Calculated properties

Compound, Space group, System, Functional, Remark, Result, experiment
chalcopyrite SnMgAs2, I-42d, -, r2SCAN+rVV10, -, density 4.44 g/cm3; signed distance to the hull of all other phases (positive above) -24 meV per atom; energy of cohesion 3.25 eV/atom, -
V2Mg2CuO8, P2_1/c, -, r2SCAN+U, the magnetic order is undecided, highest magnetic moment on any atom 0.71 μB; saturation magnetisation μ_0M_s 0.08 T; ferromagnetic stabilization energy relative to the lowest competing magnetic order 0.0 meV per magnetic atom, -
SrGa12O19, P63mc, -, r²SCAN, -, density 6.14 g/cm3; signed distance to the hull of all other phases (positive above) -3 meV per atom; energy of cohesion 4.98 eV/atom, -
beta-barium tetraborate, -, -, HSE06, -, computed band gap 8.39 eV, -
Na4WO5, P-1, -, r²SCAN, -, compression modulus 70 GPa, -
(102)-oriented Ti3CO2 surface, Fddd, -, r²SCAN, -, surface energy 1.64 J/m2, -
(100)-oriented SnGaNi surface, F-43m, no spin, r²SCAN, -, surface energy 1.27 J/m2, -
ScCuBaS3, Cmcm, -, r²SCAN, -, density 4.43 g/cm3; signed distance to the hull of all other phases (positive above) -67 meV per atom; energy of cohesion 5.03 eV/atom, -
ZrP2, Pnma, -, r²SCAN, -, mean atomic volume 16.9 Å3/atom, volume 16.69 Å³/atom (diffraction)
ZrFeSi, Pnma, no spin, r²SCAN, -, formation energy per atom -0.63 eV/atom, -
chalcopyrite copper aluminum disulfide, I-42d, -, r²SCAN, -, formation energy per atom -0.98 eV/atom, -
MgCdSi2P4, I-4, -, AFQMC on cohesion (with the RPA's size correction), -, cohesive energy from auxiliary-field quantum Monte Carlo 3.69 eV/atom; fraction of the cohesive energy due to electron correlation 45 %, -
ZnMg2O3, P-3m1, -, r2SCANh, -, magnetic moment per atom 0.00 μB per atom, -
ScHf5N5, C2/m, (20-1) surface, r²SCAN, -, surface energy 1.72 J/m2, -
RuMgLaBaO6, R3, -, r2SCAN+rVV10, -, density 6.59 g/cm3; signed distance to the hull of all other phases (positive above) 11 meV per atom; energy of cohesion 5.92 eV/atom, -
CdI2-type zirconium diselenide, -, -, AFQMC on cohesion (against r2SCAN+rVV10), -, ΔE_coh (AFQMC − DFT) 0.03 eV/atom, -
ordered InAs0.25P0.75, Amm2, -, r2SCAN+rVV10, -, modulus of rigidity (G) 32 GPa; Young's modulus E 84 GPa, -
Pb2K2Se3, C2/c, -, r2SCAN+rVV10, -, compression modulus 19 GPa, -
CaNaAs3O9, P-1, -, r2SCAN+rVV10, -, magnetic moment per atom 0.00 μB per atom, -
Bi2Te3-type indium(III) telluride, R-3m, -, r2SCAN+rVV10, -, magnetic moment per atom 0.00 μB per atom, -
(10-11)-oriented GaV4C2 surface, P6_3/mmc, -, r²SCAN, -, vacuum work function 4.11 eV, -
Nb5Pd4As4, I4/m, -, PBEsol, -, mean atomic volume 15.8 Å3/atom, volume 15.89 Å³/atom (diffraction)
(0001)-oriented ilmenite-type cadmium metagermanate surface, -, -, r²SCAN, -, ionization potential (IP) 5.81 eV, -
Si2Se, Cmcm, -, r²SCAN, -, magnetic moment per atom 0.00 μB per atom, -
GaCu2YSr2O7, Ima2, -, r²SCAN, -, mean atomic volume 12.9 Å3/atom, volume 12.97 Å³/atom (diffraction)
Ru2Ba2O7, Ima2, -, r²SCAN, -, mean atomic volume 14.1 Å3/atom, -
(331)-oriented BiLi2Na surface, Fm-3m, -, r²SCAN, -, surface energy 0.49 J/m2, -
Ca2BaSi3O9, P-1, -, r2SCAN+rVV10, -, mean atomic volume 13.1 Å3/atom, volume 13.19 Å³/atom (diffraction)
Be15Ni2Zr2, R-3m, -, r²SCAN, -, formation energy per atom -0.31 eV/atom, -
(110)-oriented Ni8BaAs4 surface, I4/m, no spin, r²SCAN, -, vacuum work function 2.50 eV, -
Bi2Se3O10, C2/c, -, r2SCAN+rVV10, -, formation energy per atom -1.06 eV/atom, -
Ca2GeO4, Pnma, -, r²SCAN, -, magnetic moment per atom 0.00 μB per atom, -